Q: What does r2SCAN give for orthorhombic NbFeSi in Pnma?
A: The calculated bandgap is 0.00 eV.

Q: What does r2SCAN give for NiPd in R-3m?
A: The calculated bandgap is 0.00 eV.

Task: estimate the r2SCAN result for ScMn6Si6 in P6/mmm.
Answer: calculated bandgap 0.00 eV

In experiments on Mg2SiO4 (Pnma), the band gap is 7.8 eV (forsterite).
Q: What does HSE06 give for forsterite (Mg2SiO4)?
A: The calculated bandgap is 6.75 eV.

Task: estimate the HSE06 result for CuGa2AsTe2 in I-4m2.
Answer: calculated bandgap 0.87 eV

Task: estimate the r2SCAN result for Nb2Fe3Co in P63/mmc.
Answer: calculated bandgap 0.00 eV

When CuGaTe2 (I-42d) is measured, the band gap is 1.2 eV.
Q: What does GW (G0W0 from HSE06) give for chalcopyrite CuGaTe2?
A: The calculated bandgap is 1.48 eV.

Task: estimate the r2SCAN result for rhombohedral Sr2RhNbO6 in R-3.
Answer: calculated bandgap 1.48 eV

Task: estimate the r2SCAN result for Mn3Ga4Ge2 in C2.
Answer: calculated bandgap 0.00 eV

Q: What does r²SCAN+rVV10 give for tetragonal Cd2SnSe4 in I-4?
A: The calculated bandgap is 1.19 eV.

Task: estimate the r2SCAN result for Hf2CSb in P63/mmc.
Answer: calculated bandgap 0.00 eV

Q: What does r2SCAN give for rhombohedral Fe2Ge3 in R-3c?
A: The calculated bandgap is 0.00 eV.

Task: estimate the HSE06+D3 result for orthorhombic (SeOF3)(PF6) in Pnma.
Answer: calculated bandgap 4.35 eV

Q: What does HSE06 give for monoclinic Ca4YO(BO3)3 in Cm?
A: The calculated bandgap is 6.25 eV.

Task: estimate the HSE06 result for monoclinic Tl8S3I2 in C2/m.
Answer: calculated bandgap 1.39 eV

Task: estimate the r2SCAN result for tetragonal Al2IrO6 in P42/mnm.
Answer: calculated bandgap 0.00 eV

Q: What does r²SCAN+rVV10 give for cubic Ca6HfO8 in Fm-3m?
A: The calculated bandgap is 4.67 eV.

Q: What does HSE06 give for LiCaAs in Pnma?
A: The calculated bandgap is 1.84 eV.

Task: estimate the r2SCAN result for MgPt3Ga2 in P63/mmc.
Answer: calculated bandgap 0.00 eV

Task: estimate the r2SCAN result for PaCF in R-3m.
Answer: calculated bandgap 0.79 eV

Task: estimate the r²SCAN+U+rVV10 result for CaV4O9 in P4/n.
Answer: calculated bandgap 2.29 eV

Q: What does r2SCAN give for tetragonal TlSr2CaCu2O7 in P4/mmm?
A: The calculated bandgap is 0.00 eV.

Q: What does r²SCAN+U+rVV10 give for rhombohedral Rb6Na2MnW6O24·12H2O in R-3m?
A: The calculated bandgap is 3.00 eV.

Task: estimate the QSGW result for tetragonal Ag2BeSnS4 in I-4.
Answer: calculated bandgap 2.72 eV

When MgSe (F-43m) is measured, the band gap is 4.05 eV (zinc blende, 300 K).
Q: What does HSE06 give for zinc-blende MgSe in F-43m?
A: The calculated bandgap is 3.62 eV.

Q: What does r²SCAN+rVV10 give for Zn5In2Te8 in P2?
A: The calculated bandgap is 1.30 eV.

Q: What does G0W0 with spin-orbit coupling give for monoclinic SrCa(O2)2 in C2?
A: The calculated bandgap is 6.28 eV.

Task: estimate the HSE06 result for triclinic Ba(C6H4O2N)(NO3) in P-1.
Answer: calculated bandgap 4.45 eV

Q: What does r2SCAN give for Ca4N2BrF in R-3m?
A: The calculated bandgap is 2.63 eV.

Q: What does r²SCAN+U+rVV10 give for monoclinic GaV3O9 in C2/c?
A: The calculated bandgap is 2.83 eV.

In experiments on YMn2O5 (Pbam), the optical gap is 1.21 eV.
Q: What does r²SCAN+U give for mullite-type YMn2O5?
A: The calculated bandgap is 1.77 eV.

Q: What does HSE06 give for monoclinic CaLaMgTaO6 in Pc?
A: The calculated bandgap is 5.89 eV.